DFT results

Na2CdPb (F-43m, cubic) / LDA / C44: 25.51 GPa / Poisson's ratio (Hill): 0.305 / polycrystalline longitudinal elastic wave velocity vl: 2.846 km/s / transverse wave speed cT in a polycrystalline solid: 1.507 km/s / elastic Debye temperature θD: 176.8 K
B1 zirconium nitride / r²SCAN / C44: 127.6 GPa / Poisson's ratio (Hill): 0.249 / polycrystalline longitudinal elastic wave velocity vl: 8.121 km/s / transverse wave speed cT in a polycrystalline solid: 4.697 km/s / elastic Debye temperature θD: 676.6 K [experiment: C44 = 138 GPa (rock salt), Poisson's ratio = 0.25, Debye temperature = 515 K (B1, calorimetric, computed per mole of metal atoms, not per mole of all atoms, low-temperature specific heat)]
Rb3Cl2Br (P-6m2, hexagonal) / PET-MAD-S 1.6 (machine-learned potential) / C44: 6.66 GPa
In2AsSb (P-4m2, tetragonal) / PBE (remark: doubtful) / C44: 25.66 GPa / Poisson's ratio (Hill): 0.307 / Vickers hardness HV from an empirical formula: 2.808 GPa / polycrystalline longitudinal elastic wave velocity vl: 3.528 km/s / transverse wave speed cT in a polycrystalline solid: 1.862 km/s / elastic Debye temperature θD: 193.2 K
aluminum (Al) / PBE / C44: 36.05 GPa / Poisson's ratio (Hill): 0.319 / polycrystalline longitudinal elastic wave velocity vl: 6.687 km/s / transverse wave speed cT in a polycrystalline solid: 3.450 km/s / elastic Debye temperature θD: 452.0 K [experiment: C44 = 28.2 GPa (fcc, single crystal), Poisson's ratio = 0.34 (bulk), longitudinal speed of sound = 6.42 km/s (298 K), transverse speed of sound = 3.04 km/s (approximate), Debye temperature = 428 K (low-temperature value)]
Sn2Ge7C3 (P3m1, trigonal) / MACE-MPA-0 (machine-learned potential) / C44: 11.32 GPa / Poisson's ratio (Hill): 0.368 / polycrystalline longitudinal elastic wave velocity vl: 3.672 km/s / transverse wave speed cT in a polycrystalline solid: 1.677 km/s / elastic Debye temperature θD: 209.9 K
Hg3Zn5Te8 (P3m1, trigonal) / Stillinger-Weber (force field) / C44: 14.66 GPa
rock-salt YS (Fm-3m) / PBE / C44: 22.26 GPa / Poisson's ratio (Hill): 0.303 / polycrystalline longitudinal elastic wave velocity vl: 5.640 km/s / transverse wave speed cT in a polycrystalline solid: 2.999 km/s / elastic Debye temperature θD: 361.0 K [experiment: C44 = 30 GPa, Poisson's ratio = 0.284 (NaCl type, polycrystal), longitudinal speed of sound = 5794 m/s, or 5.794 km/s (NaCl type, polycrystal), transverse speed of sound = 3.18 km/s (from the elastic constants, on a single crystal), Debye temperature = 370 K (from elastic constants, calculated from measured sound velocities, sound velocity)]
SrHfZn6Ge3 (P-6, hexagonal) / PET-OMat-S (machine-learned potential) / C44: 34.84 GPa
RbZrBr3 (P63/mmc) / PET-OMat-S (machine-learned potential) / C44: 4.43 GPa
LaBiAl2O6 (R3, rhombohedral) / PET-OMat-S (machine-learned potential) / C44: 86.85 GPa / Poisson's ratio (Hill): 0.246 / polycrystalline longitudinal elastic wave velocity vl: 6.188 km/s / transverse wave speed cT in a polycrystalline solid: 3.589 km/s / elastic Debye temperature θD: 530.0 K
RhAl3 (Pm-3m, cubic) / PBEsol / C44: 49.80 GPa / Poisson's ratio (Hill): 0.346 / polycrystalline longitudinal elastic wave velocity vl: 6.309 km/s / transverse wave speed cT in a polycrystalline solid: 3.064 km/s / elastic Debye temperature θD: 422.5 K
GaTaCGe (P3m1, trigonal) / MACE-MPA-0 (machine-learned potential) / C44: 21.18 GPa
rocksalt niobium nitride / r²SCAN / C44: 68.12 GPa / Poisson's ratio (Hill): 0.337 / polycrystalline longitudinal elastic wave velocity vl: 7.703 km/s / transverse wave speed cT in a polycrystalline solid: 3.824 km/s / elastic Debye temperature θD: 574.4 K [experiment: C44 = 117 GPa (295 K, neutron scattering), Poisson's ratio = 0.26 (sound velocity), Debye temperature = 363 K (calorimetric, heat capacity); NbN (hexagonal epsilon-NbN, P63/mmc): longitudinal speed of sound = 8.77 km/s (ceramic, 300 K, ultrasonic interferometry), transverse speed of sound = 4.91 km/s (ceramic, 300 K, ultrasonic interferometry)]
Li2AgPb (F-43m, cubic) / LDA / C44: 42.76 GPa / Poisson's ratio (Hill): 0.326
TiMoN2 (R-3m) / SevenNet-l3i5 (machine-learned potential) / C44: 104.9 GPa
Pt3Au (Pm-3m, cubic) / r²SCAN / C44: 68.64 GPa / Poisson's ratio (Hill): 0.395 / polycrystalline longitudinal elastic wave velocity vl: 3.875 km/s / transverse wave speed cT in a polycrystalline solid: 1.614 km/s / elastic Debye temperature θD: 215.9 K
CoCu2 (P-3m1, trigonal) / PET-OMat-S (machine-learned potential) / C44: 50.73 GPa / Poisson's ratio (Hill): 0.325 / polycrystalline longitudinal elastic wave velocity vl: 5.163 km/s / transverse wave speed cT in a polycrystalline solid: 2.629 km/s / elastic Debye temperature θD: 388.9 K
simple cubic bismuth (Pm-3m, cubic) / PBE / C44: 6.25 GPa
paratellurite (tellurium dioxide) / PBE / C44: 31.96 GPa [experiment: C44 = 26.5 GPa (paratellurite, single crystal, constant electric field)]
LiSbTa2N4 (I-4m2, tetragonal) / PET-MAD-S 1.6 (machine-learned potential) / C44: 49.91 GPa / Poisson's ratio (Hill): 0.302 / polycrystalline longitudinal elastic wave velocity vl: 5.654 km/s / transverse wave speed cT in a polycrystalline solid: 3.011 km/s / elastic Debye temperature θD: 451.7 K
Th2Zn (I4/mcm, tetragonal) / PBEsol / C44: 41.50 GPa / Poisson's ratio (Hill): 0.308 / polycrystalline longitudinal elastic wave velocity vl: 3.244 km/s / transverse wave speed cT in a polycrystalline solid: 1.708 km/s / elastic Debye temperature θD: 192.7 K
BaSr3 (Fm-3m, cubic) / PBE+SOC / C44: 12.01 GPa / Poisson's ratio (Hill): 0.282
Ga2PSb (P-4m2, tetragonal) / PBE (remark: doubtful) / C44: 41.27 GPa / Poisson's ratio (Hill): 0.257 / Vickers hardness HV from an empirical formula: 4.814 GPa / polycrystalline longitudinal elastic wave velocity vl: 4.500 km/s / transverse wave speed cT in a polycrystalline solid: 2.572 km/s / elastic Debye temperature θD: 290.4 K